Calculated properties

According to LDA, Heusler ScCu2Ga in Fm-3m has a mean atomic volume of 13.7 Å³ per atom. In experiments on ScCu2Ga (Fm-3m), the volume is 14.59 Å³/atom (diffraction).

At the r2SCAN level, GaHSnSr in #156 shows a mean atomic volume of 22.1 Å³ per atom. Experiment gives it a volume of 22.59 Å³/atom (diffraction).

At the PBE level, Al₄Ir₃Rh in #229 shows a mean atomic volume of 13.7 Å³ per atom.

At the PBEsol level, B₂NP in #122 (+0.5% biaxial strain in the (110) plane) shows a mean atomic volume of 8.6 Å³ per atom.

At the LDA level, CaCu5-type Cu₅Y shows a mean atomic volume of 13.8 Å³ per atom. Experiment gives it a volume of 14.76 Å³/atom (diffraction).

At the PBEsol level, Au₇Nb in #229 shows a mean atomic volume of 17.1 Å³ per atom.

According to PET-OMAD-S (machine-learned potential), CInLu₃ in #221 has a mean atomic volume of 21.1 Å³ per atom.

At the LDA level, GaAl2PSb2 in Cm shows a mean atomic volume of 25.1 Å³ per atom.

At the PET-OMAD-S+D3(BJ) (machine-learned potential) level, AsBGaN in #187 (+0.5% biaxial strain in the (0001) plane) shows a mean atomic volume of 15.2 Å³ per atom.

According to PBE, boron monophosphide (BP) in #187 has a mean atomic volume of 10.5 Å³ per atom. As measured, BP (F-43m) has a volume of 11.77 Å³/atom (diffraction).

At the PBE level, CuLi in #123 shows a mean atomic volume of 13.0 Å³ per atom.

At the PBE+D3(BJ) level, rhombohedral elemental antimony in #166 (+1% uniaxial strain along [1-100]) shows a mean atomic volume of 29.8 Å³ per atom. Experiment gives unstrained Sb (R-3m) a volume of 29.99 Å³/atom (78 K, diffraction).

According to PBEsol, omeiite (As₂Os) has a mean atomic volume of 16.9 Å³ per atom. As measured, it has a volume of 16.66 Å³/atom (298 K, diffraction).

At the LDA level, ordered Sn₀.₅Si₀.₅O₂ in #109 shows a mean atomic volume of 9.8 Å³ per atom.

According to LDA, C₃Ti₂Zr in #139 has a mean atomic volume of 10.7 Å³ per atom.

At the LDA level, scheelite-type lead tungsten oxide in #88 shows a mean atomic volume of 14.2 Å³ per atom. In experiments on it, the volume is 14.91 Å³/atom (1 K, diffraction).

At the r2SCAN level, AuGaLi₂ in #216 shows a mean atomic volume of 14.9 Å³ per atom. In experiments on AuGaLi2 (F-43m), the volume is 14.81 Å³/atom (diffraction).

At the PBEsol level, wurtzite zinc monosulfide (-2% biaxial strain in the (11-20) plane) shows a mean atomic volume of 18.8 Å³ per atom. Experiment gives unstrained ZnS (P63mc) a volume of 19.81 Å³/atom (diffraction).

According to r2SCAN, N₃Nb₂Ta in #187 has a mean atomic volume of 10.8 Å³ per atom.

At the PBEsol level, lanthanum nickel borocarbide (LaNi₂B₂C) in #139 shows a mean atomic volume of 11.4 Å³ per atom.

At the PBEsol level, cubic Laves phase yttrium dialuminide shows a mean atomic volume of 19.8 Å³ per atom.

At the PET-OMAD-S (machine-learned potential) level, cubic KSF in #225 (at 12 GPa) shows a mean atomic volume of 11.2 Å³ per atom. As measured, K2SiF6 (Fm-3m) at ambient pressure has a volume of 14.95 Å³/atom (298 K, diffraction).

According to PET-OMAD-S (machine-learned potential), AlP₄Sb₃ in #115 has a mean atomic volume of 25.3 Å³ per atom.

According to EAM (force field), AlTaTiW in #216 has a mean atomic volume of 17.6 Å³ per atom.

According to PBEsol, zinc silicon nitride (ZnSiN₂) in #156 (+1% biaxial strain in the (0001) plane) has a mean atomic volume of 10.6 Å³ per atom.

According to PBEsol, hcp zinc metal has a mean atomic volume of 14.0 Å³ per atom. When it is measured, the volume is 15.21 Å³/atom (diffraction).

At the PBE level, zinc-blende gallium monoarsenide in #216 (-1.5% biaxial strain in the (111) plane) shows a mean atomic volume of 23.2 Å³ per atom. When unstrained GaAs (F-43m) is measured, the volume is 22.59 Å³/atom (diffraction).

According to LDA, D022 titanium trialuminide (at 6 GPa) has a mean atomic volume of 14.3 Å³ per atom.

At the EAM (force field) level, A15 AuZr₃ in #223 shows a mean atomic volume of 23.0 Å³ per atom. In the lab, AuZr3 (Pm-3n) shows a volume of 20.64 Å³/atom (diffraction).

According to PBE, Ni₂Ti₃ in #164 has a mean atomic volume of 15.4 Å³ per atom.

According to PET-OMAD-S (machine-learned potential), La4P3Te in Pm-3m has a mean atomic volume of 28.5 Å³ per atom.

At the GFN1-xTB (tight binding) level, ordered Ga₀.₅Al₀.₅P in #156 shows a mean atomic volume of 21.9 Å³ per atom.